First-principles data

DFT (PBEsol) predicts that LaBiO₄ (C2/c) (remark: without LO-TO splitting) has a highest zone-center phonon of 602 cm-1.
HSE06+D3 predicts that carbon dioxide-III (Cmce) (remark: without LO-TO splitting) has a highest zone-center phonon of 2452 cm-1. In experiments on CO2 (alpha-CO2 (cubic), Pa-3), the highest zone-centre phonon is 2344 cm⁻¹ (film, 65 K, infrared transmission spectroscopy).
DFT-LDA gives ScTi3Bi2P2 (P3m1) (remark: without LO-TO splitting) a highest zone-center phonon of 428 cm-1.
PET-MAD-S 1.6 (machine-learned potential) predicts that Ta₃NbRu₄ (I4/mmm) (remark: without LO-TO splitting) has a highest zone-center phonon of 212 cm-1.
SevenNet-0 (machine-learned potential) gives RuAl₂Mo₂C₅ (R3m) (remark: without LO-TO splitting) a highest zone-center phonon of 663 cm-1.
DFT (PBEsol) predicts that Zr₂In₂C (R-3m) (remark: without LO-TO splitting) has a highest zone-center phonon of 591 cm-1.
DFT (PBEsol) gives Rh₂AuGe (Fm-3m) (remark: without LO-TO splitting) a highest zone-center phonon of 190 cm-1.
DFT (PBEsol) gives beta-Mn2V2O7 (C2/m) (remark: doubtful: it relaxed to a cell whose proportions differ from the given one's by over 8%; without LO-TO splitting) a highest zone-center phonon of 766 cm-1.
rev-vdW-DF2 gives α-arsenic (-2.4% (0001) biaxial strain) (remark: without LO-TO splitting) a highest zone-center phonon of 244 cm-1. When unstrained As (R-3m) is measured, the highest zone-centre phonon is 257 cm⁻¹ (A1g mode, crystalline arsenic, Raman).
PET-OMAD-S (machine-learned potential) gives Sn2Cd2SeTe3 (Cmmm) (remark: without LO-TO splitting) a highest zone-center phonon of 130 cm-1.
SevenNet-l3i5 (machine-learned potential) gives Ta₂IrO₆ (P-3m1) (remark: without LO-TO splitting) a highest zone-center phonon of 676 cm-1.
rev-vdW-DF2 predicts that BaPbI (R-3m) (remark: without LO-TO splitting) has a highest zone-center phonon of 115 cm-1.
PET-OMat-S (machine-learned potential) gives Zr₄NiPdP₂ (Pm) (remark: without LO-TO splitting) a highest zone-center phonon of 333 cm-1.
DFT (PBEsol) gives Ru₂Pd₃Pt₃ (C222) (remark: without LO-TO splitting) a highest zone-center phonon of 238 cm-1.
DFT (PBEsol) predicts that γ-zirconium monohydride (+1.6% (001) biaxial strain) (remark: without LO-TO splitting) has a highest zone-center phonon of 1322 cm-1.
PET-OMAD-S (machine-learned potential) gives Li3LaAg4 (R-3m) (remark: without LO-TO splitting) a highest zone-center phonon of 427 cm-1.
PET-MAD-S 1.6+D3(BJ) (machine-learned potential) predicts that C₅P₄ (R3c) (remark: without LO-TO splitting) has a highest zone-center phonon of 1596 cm-1.
PET-OMAD-S (machine-learned potential) gives Cs₂SO₃ (P-3m1) (remark: without LO-TO splitting) a highest zone-center phonon of 927 cm-1.
MACE-MPA-0 (machine-learned potential) predicts that Ti₂Pt₂InSb (I-42d) (remark: without LO-TO splitting) has a highest zone-center phonon of 229 cm-1.
HSE06 hybrid DFT gives YCuAlGa (Cmc2₁) (remark: without LO-TO splitting) a highest zone-center phonon of 318 cm-1.
MACE-MPA-0 (machine-learned potential) gives LaSeBr (Pnma) (remark: without LO-TO splitting) a highest zone-center phonon of 168 cm-1.
PET-OMat-S (machine-learned potential) predicts that Rh₃Co₄Ag (Cm) (remark: without LO-TO splitting) has a highest zone-center phonon of 285 cm-1.
DFT (PBEsol) predicts that hcp cobalt metal (P6₃/mmc) (remark: without LO-TO splitting) has a highest zone-center phonon of 271 cm-1.
DFT (PBEsol) gives Li₂MgCl₂Br₂ (Cmmm) (remark: without LO-TO splitting) a highest zone-center phonon of 370 cm-1.
rVV10 gives C22H12Te4 (P-1) (remark: without LO-TO splitting) a highest zone-center phonon of 3111 cm-1.
DFT (PBEsol) gives LiVNO (Pmmn) (remark: without LO-TO splitting) a highest zone-center phonon of 640 cm-1.
DFT (PBEsol) gives Mg3CdF8 (Cmmm) (remark: without LO-TO splitting) a highest zone-center phonon of 509 cm-1.
r²SCAN+D3(BJ) gives C5H5N3O (P-1) (at 4 GPa) (remark: without LO-TO splitting) a highest zone-center phonon of 3572 cm-1.
DFT (PBEsol) predicts that HfPt₂ (I4/mmm) (remark: without LO-TO splitting) has a highest zone-center phonon of 156 cm-1.
DFT (PBEsol) predicts that a 2D slab of niobium(IV) sulfide (remark: without LO-TO splitting) has a highest zone-center phonon of 405 cm-1.
PET-OMat-S (machine-learned potential) predicts that Mg₄Mo₂N (I4/mmm) (remark: without LO-TO splitting) has a highest zone-center phonon of 933 cm-1.
DFT (PBEsol) predicts that a 2D slab of chromium ditelluride (remark: without LO-TO splitting) has a highest zone-center phonon of 230 cm-1.